Computed values

When polarite (BiPd) (-1.6% biaxial strain in the (100) plane) is calculated with SevenNet-l3i5 (machine-learned potential), the volume per atom is 21.9 Å^3/atom. Measurements on unstrained BiPd (Cmc21) find a volume of 20.90 Å³/atom (diffraction). When MnFe3Ni4 (P2/m) (-1.5% biaxial strain in the (001) plane) is calculated with GGA-PBEsol, the unit-cell edge length a is 4.252 Å, the b-axis lattice constant is 2.425 Å, the lattice parameter c is 8.243 Å, the theoretical density is 9.039 g/cm³, the average distance from each atom to its closest neighbor is 2.425 Å and the shortest center-to-vertex distance in the Mn coordination polyhedron is 2.425 Å. We ran BLYP on bcc tantalum metal (+0.8% uniaxial strain along [110]) and found that its D(E) averaged from about 0.2 eV below to about 0.2 eV above EF is 1.439 states/eV per atom, its average vF is 5.691 10⁵ m/s, its strain-induced change in total energy is 0.611 meV atom⁻¹ and its uniaxial stress (tension positive) is 1.112 GPa. We ran DFT-LDA on BaPbHf2O6 (P4/mmm) and found that its calculated energy band gap is 3.35 eV. When CrPtAs (P-62m) is calculated with SevenNet-0 (machine-learned potential), the volume per atom is 16.7 Å^3/atom. When La2RuAlO6 (P4/mmm) (at 12 GPa) is calculated with GGA-PBEsol, the ΔV/V0 is -4.967 %. We ran r²SCAN on K2TaVO6 (Fm-3m) (remark: doubtful) and found that its electron effective mass is 0.47 m_0. When Ba2TiSnO6 (Pmm2) (-2.4% biaxial strain in the (100) plane) is calculated with GGA-PBE, the longest Ba bond length in the first coordination shell is 2.973 Å and the lattice strain Δd/d0 of the (100) planes is 1.684 %. When SiGe (Imm2) is calculated with r²SCAN, the formation energy per atom is 0.01 eV/atom. When Ba2LaTaO6 (R-3) is calculated with GGA-PBEsol, the unit-cell edge length a is 6.122 Å, the lattice parameter c is 14.65 Å, the theoretical density is 7.232 g/cm³ and the average distance from each atom to its closest neighbor is 2.171 Å. When bismuth trioxide (R-3c) is calculated with SevenNet-0 (machine-learned potential) (remark: without LO-TO splitting), the ω_max(Γ) is 478 cm^-1. We ran RPBE on Pd2AuAg (Fm-3m) and found that its calculated energy band gap is 0.00 eV. When Ag3Cu3N2 (P-4m2) is calculated with GGA-PBE, the Debye characteristic temperature from elastic data is 246.6 K. When Sc7InN8 (C2/m) (-0.5% biaxial strain in the (010) plane) is calculated with GGA-PBEsol, the electron effective mass is 0.26 m_0. When chalcopyrite silver aluminium telluride (+1.6% biaxial strain in the (001) plane) is calculated with GGA-PBE (remark: doubtful), the static dielectric constant ε0 is 11.1. When SnSi4Ge5 (I-4) is calculated with DFT-LDA (remark: doubtful: it includes the strain energy of another functional's geometry), the formation energy per atom is 0.03 eV/atom. We ran GW (G0W0 from PBE) on cubic perovskite calcium titanium oxide (at 6 GPa) and found that its calculated minimum direct energy gap is 3.925 eV. In the lab, CaTiO3 (orthorhombic perovskite, Pnma) at ambient pressure shows a smallest direct gap of 3.5 eV (Gamma-Gamma, approximate). We ran PET-OMat-S (machine-learned potential) on SiSn (Fmmm) (-3.6% biaxial strain in the (010) plane) and found that its frequency of the lowest Γ-point optical mode (negative values denote imaginary frequencies) is 66.03 cm^-1. When rutile titania (+1.5% biaxial strain in the (100) plane, other dimensions held) is calculated with GGA-PBEsol, the strain-induced change in total energy is 7.274 meV atom⁻¹ and the average in-plane stress (tensile positive) is 7.812 GPa. When lanthanum oxyselenide (P-3m1) (-3% biaxial strain in the (0001) plane) is calculated with GGA-PBEsol, the volume per atom is 19.8 Å^3/atom. Measurements on unstrained La2O2Se (P-3m1) find a volume of 20.44 Å³/atom (diffraction). We ran MACE-MPA-0 (machine-learned potential) on NiBi4 (P4/nbm) and found that its K0 is 45 GPa. We ran PET-MAD-S 1.6 (machine-learned potential) on CsSnBrCl2 (P4/mmm) and found that its volume per atom is 36.2 Å^3/atom. When BaSrHf2O6 (P4/mmm) (-1.6% biaxial strain in the (110) plane) is calculated with GGA-PBEsol, the electron effective mass is 0.45 m_0. We ran r²SCAN on In2GaAlSe6 (R3) (+2% uniaxial strain along [0001]) and found that its volume per atom is 23.6 Å^3/atom.